We ran AM05 on WC-type VN and found that its frequency of the lowest Γ-point optical mode (negative values denote imaginary frequencies) is 582.3 cm-1. Experiment gives SbI3 (R-3) at ambient pressure a volume of 42.20 Å³/atom (diffraction). When trigonal SbI3 (at 8 GPa) is calculated with PBE+D3(BJ), the cell volume per atom is 31.3 Å^3/atom. When CdHg4ZnTe6 in Cm is calculated with DFT-PBEsol, the incompressibility is 43 GPa. When Cd2Hg2SeTe3 in Cm is calculated with PET-MAD-S 1.6+D3(BJ) (machine-learned potential), the cell volume per atom is 33.2 Å^3/atom. When cubic perovskite LaAlO3 is calculated with DFT (LDA) (remark: without LO-TO splitting), the highest phonon wavenumber at q = 0 (without LO–TO splitting) is 702 cm-1. In the lab, unstrained Mn0.50Zn0.50 (alloy, β1, CsCl type, Pm-3m) shows an ordered moment of 3.4 μB (for Mn, canted, total Mn moment, neutron diffraction). We ran DFT-PBE on CsCl-type MnZn (-3.6% biaxial strain in the (001) plane) and found that its mean density of states in a window of roughly ±0.4 eV centred on EF is 0.630 states/eV per atom, its highest spin moment of any atom is 3.358 μB, its strain-induced change in total energy is -0.129 meV/atom and its mean in-plane stress σ∥ (positive = tensile) is -0.034 GPa. When Si (diamond, Fd-3m) is measured, the bulk modulus is 99 GPa. When Si in C2/m is calculated with spline MEAM (force field), the incompressibility is 98 GPa. When Ti2PN in P4/mmm (at 6 GPa) is calculated with MACE-MPA-0 (machine-learned potential), the cell volume per atom is 12.0 Å^3/atom. When In3GaO6 in R3 (+2% biaxial strain in the (0001) plane) is calculated with DFT-PBE, the cell volume per atom is 12.7 Å^3/atom. We ran EAM (force field) on NiAgAl2 in R3m (+3% biaxial strain in the (0001) plane, other dimensions held) (remark: doubtful: it relaxed to a cell whose proportions differ from the given one's by over 8%) and found that its strain-induced change in total energy is 20.50 meV/atom and its mean in-plane stress σ∥ (positive = tensile) is 6.422 GPa. We ran GFN1-xTB (tight binding) on SnGe2Si5 in P3m1 (+1.6% biaxial strain in the (0001) plane, other dimensions held) and found that its strain-induced change in total energy is 6.030 meV/atom and its mean in-plane stress σ∥ (positive = tensile) is 2.504 GPa. When Ga4SeS3 in P3m1 is calculated with PBE+D3, the hole effective mass mh* harmonically averaged over directions is 0.346 m_0. When HfNb2TaC4 in R3m is calculated with DFT-r2SCAN, the mean density of states in a window of roughly ±0.2 eV centred on EF is 0.287 states/eV per atom. When Bi4O4TeSe in Cmmm (-1% uniaxial strain along [010]) is calculated with DFT-r2SCAN, the strain-induced change in total energy is 0.747 meV/atom and the stress along the uniaxial loading direction (positive for tension) is -1.017 GPa. When Be5Sc in P6/mmm is calculated with DFT-PBEsol, the cell volume per atom is 10.2 Å^3/atom. When LiBiO2 in R-3m is calculated with SevenNet-l3i5+D3(BJ) (machine-learned potential), the heat of formation is -1.42 eV per atom.